With Hartree-Fock+SOC, we obtain for Ca₂GaSbO₆ (space group C2/m) a calculated band-gap energy of 13.50 eV.
With hybrid DFT (HSE06), we obtain for β-HgS (-1% strain applied along the [001] axis) a calculated band-gap energy of 0.39 eV. Experimentally, HgS (F-43m) has an optical gap of 0.54 eV (film, absorption edge from transmission and reflection).